Simulation summary

[r2SCAN] cubic Pt6Cd2B [Fm-3m, no. 225]: V/N = 15.3 A^3/atom
[r2SCAN] orthorhombic AgAl3As2Te2 [Fmm2, no. 42]: net magnetic moment μ = 0.00 Bohr magnetons per atom
[Meep, on r2SCAN with the gap of HSE06] orthorhombic strontium pyrotantalate [Cmcm, no. 63]: efficiency η of a metalens zone (λ = 365 nm) = 62.5 %
[r2SCAN, for the best-conducting or the mean polarisation] orthorhombic HfTa2C3 [Immm, no. 71] (remark: above a zero of ε1 at 2.27 eV that is too damped to count): energy of the lowest-lying plasmon mode for the most conducting or the mean polarization = 22.97 eV
[Meep, on r2SCAN] orthorhombic Hf2CuGe4 [Cmcm, no. 63]: extinction ratio of the wire grid at 365 nm = 36.4 dB, wire-grid polarizer transmittance at 365 nm = 65 %
[r2SCAN] orthorhombic Na3CuO2 [Ibam, no. 72]: V/N = 13.3 A^3/atom
[G0W0 with spin-orbit coupling] wurtzite-derived Mg2SbN3 [Cmc21]: calculated bandgap energy = 3.09 eV
[r2SCAN] orthorhombic Y2ZrPd3Al3 [Amm2, no. 38]: r2SCAN pairing gap variation over the Fermi surface, with spin-orbit correction if any = 65 %, defect-free London length λ_L calculated with r2SCAN, including the spin-orbit correction if any = 69 nm, r2SCAN superconducting coherence length in the clean limit, including any spin-orbit correction = 186 nm, electron–phonon coupling constant times mean square phonon energy (r2SCAN, including any spin–orbit correction) = 173 meV², logarithmically averaged phonon energy ħω_log = 12.8 meV
[r2SCAN] Ba4Au3Ga [Pmm2]: bulk modulus = 30 GPa
[r2SCAN] Ca2Ru5Ga9 [I4/mmm]: mass density = 7.99 g/cm³, energy above the convex hull of competing phases = -21 meV/atom, atomisation energy per atom = 4.30 eV/atom, DOS at E_F = 0.25 per eV per atom
[PBEsol, from the optical spectrum] trigonal BaIn2Ge2 [P-3m1, no. 164], wavelength: 555, thickness: 200: free-carrier plasma energy = 2.00 eV
[DD-r2SCANH with spin-orbit coupling] Cu2In2Se3S [C2]: calculated bandgap energy = 0.62 eV [experimental value: CuInSe1.5S0.5 (alloy, I-42d): band gap = 1.1 eV (film, 295 K, optical transmission)]
[r2SCAN+rVV10] monoclinic TlEr3Te2 [C2/m, no. 12], temperature: 300: four-phonon contribution to the total scattering rate of heat-carrying phonons at 300 K (BTE, r2SCAN) = 10.3 %, phonon MFP at 50% of cumulative κ_L at 300 K from the Boltzmann transport equation with r2SCAN = 36.2 nm
[Boltzmann equation in PET-OMat, on a structure that the potential relaxed and DFT didn't] triclinic Cu11Nb6O26 [P-1, no. 2], temperature: 300: mean frequency-normalised phonon linewidth at 300 K from MLIP-based Boltzmann transport = 4.41 %, ratio of coherences' conductivity κ_C to total lattice thermal conductivity at 300 K (Boltzmann equation, machine-learned force field) = 35.51 %, proportion of heat-carrying phonon scattering due to 4-phonon interactions at 300 K (Peierls-Boltzmann equation, machine-learning force field) = 8.9 %, MLIP-BTE mean free path Λ_50 at 50% thermal conductivity accumulation at 300 K = 13.5 nm
[r2SCAN with the gap of HSE06, with independent particles] wolframite indium orthotantalate [P2/c, no. 13]: k (film, λ = 532 nm) = 0.00, n_film(532 nm) = 2.11
[r2SCAN] Sr3MgTa2O9 [P-3m1]: ε_∞ (r2SCAN) = 4.02
[r2SCAN, averaged at 300 K, over all directions] beta-trisilicon tetranitride: avg. m_h* = 1.10 m_e
[rev-vdW-DF2] La2C [P4/mmm], no spin: V/N = 25.7 A^3/atom
[r2SCAN] tetragonal ordered Mg0.2Zn0.8Ag (105) [P4/mmm, no. 123]: E_surf = 0.97 J m⁻²
[r2SCAN] orthorhombic Y2RhSi [Amm2, no. 38]: minimum over directions of the r2SCAN phonon-limited resistivity ρ at 300 K = 56.24 μΩ cm, ρ_max/ρ_min over crystal directions in r2SCAN = 2.75, phonon contribution to the resistivity at 77 K (Ziman formula, r2SCAN meta-GGA) = 14.45 μΩ cm, r2SCAN relative temperature coefficient of the electron-phonon resistivity, d(ln ρ)/dT, at 300 K = 0.352 % per K, τ_Drude (300 K, r2SCAN) = 7.7 fs, Drude plasma frequency calculated with r2SCAN = 2.91 eV
[r2SCAN+U] orthorhombic BiMnInO5 [Pbam, no. 55]: V/N = 12.7 A^3/atom
[r2SCAN] monoclinic neodymium pyrosilicate [C2/m, no. 12]: Debye sound velocity = 3.03 km/s, maximum sound velocity over all directions = 7.98 km/s, speed of the slowest acoustic mode in its slowest direction = 1.19 km/s, Z_ac (polycrystalline) = 29.9 MRayl, amorphous limit of the lattice thermal conductivity at 300 K from the Cahill model = 0.97 W m-1 K-1
[r2SCAN] rhombohedral RhPd [R-3m, no. 166]: ρ(300 K) for 8 nm × 8 nm wire (r2SCAN, SOC-corrected where applicable) = 15.7 μΩ cm, Drude transport lifetime τ_tr at T = 300 K = 9.2 fs, electrical resistivity due to phonon scattering at 77 K in the Ziman approximation, using r2SCAN with any correction for spin-orbit interaction = 1.72 μΩ cm, Drude plasma frequency calculated with r2SCAN = 6.75 eV, d ln ρ_e-ph/dT at T = 300 K (r2SCAN, SOC-corrected where applicable) = 0.363 % per K, r2SCAN electrical resistivity anisotropy ratio (max/min, including any SOC correction) = 1.20
[r2SCAN] Fe6Ga2Al [P-3m1]: net magnetic moment μ = 1.66 Bohr magnetons per atom